Simulation summary

Compound; Symmetry; System; Functional; Remark; Result; lab value
Zr₂InC MAX phase; P6₃/mmc, hexagonal; neutral point defect V_C, 32-atom simulation cell; DFT (r2SCAN); -; mean density of states in a window of roughly ±0.4 eV centred on EF 0.372 states/eV per atom; -
Ge; R-3m; neutral Ge vacancy, under +1.6% of biaxial strain in the (111) plane, 32-atom cell; rev-vdW-DF2; -; theoretical electronic gap between occupied and empty levels 0.000 eV; -
ordered In₀.₅Ga₀.₅Bi; P-4m2, tetragonal; point defect Sn_Ga, 25% Sn doping; DFT (LDA); -; "lattice parameter a 4.779 Å; unit cell dimension c 4.805 Å; mean distance between the dopant and its 8 nearest neighbours 3.269 Å; lattice volume change on a per-atom basis 2.448 %"; -
PbSb2O6; P-31m; (11-20) surface, 10.8 Å film; DFT-PBE; -; theoretical bandgap 2.30 eV; PbSb2O6 (P-31m): optical gap = 3.54 eV (taking the edge as indirect, at an unstated temperature, by diffuse reflectance, on a powder)
ordered Mg₀.₅Zn₀.₅I₂; P2/m, monoclinic; freestanding sheet, 1 monolayer; vdW-DF-C09; -; theoretical direct band gap 2.468 eV; -
Sr₆GaN₅; P6₃/mcm, hexagonal; -; DFT-PBE; -; E_f -0.58 eV/atom; -
HfSnGe2O8; I-4m2; -; DFT-PBEsol; -; "elastic stiffness constant C44 82.78 GPa; highest zone-center phonon frequency of the computed cell 895.4 cm^-1; isotropic Poisson ratio (VRH) 0.317; polycrystalline longitudinal elastic wave velocity vl 6.740 km s⁻¹; polycrystalline transverse sound velocity 3.489 km s⁻¹; ΘD (elastic) 514.8 K"; -
hcp Co; P6₃/mmc, hexagonal; (0001) surface, 18.1-Å-thick slab; DFT (LDA); doubtful: it includes the strain energy of another functional's geometry; surface energy per unit area 3.06 J/m²; Co (β (HCP), P63/mmc): mean surface energy = 2.1 J/m²
InGaZnO₄; R3m, rhombohedral; -; DFT (LDA); -; E_f -1.94 eV/atom; -
Sc₅AlN₆; C2/m, monoclinic; (100) surface, 20.1-Å-thick slab; DFT-PBEsol; doubtful: it includes the strain energy of another functional's geometry; surface energy per unit area 1.25 J/m²; -
VS₂; P-3m1, trigonal; -; PBE+D3(BJ); -; volume per atom 16.0 A^3/atom; -
InGaSeTe; R3m, rhombohedral; -; DFT-PBEsol; doubtful: it includes the strain energy of another functional's geometry; E_f -0.40 eV/atom; -